First-principles data

DFT-LDA gives a neutral O vacancy (3-fold site) in ScBiRu2O6 (R3) (30-atom cell) (remark: doubtful: the average over energy may be far from the value at the Fermi level itself, and can even change the other way) a density of states N(E) averaged over approximately EF ± 0.4 eV of 0.688 states/eV per atom.

HSE06 hybrid DFT gives Ba2IrO4 (P4/mmm) (remark: not the ground state) a calculated largest gap near EF of 1.701 eV, a calculated ε(lowest unoccupied) − ε(highest occupied) of 1.701 eV and a maximum local spin moment of 1.436 μB. Experimentally, Ba2IrO4 (I4/mmm) has a band gap of 0.11 eV (film, 295 K, optical absorption edge) and an ordered moment of 0.34 μB (for Ir, muon spin rotation).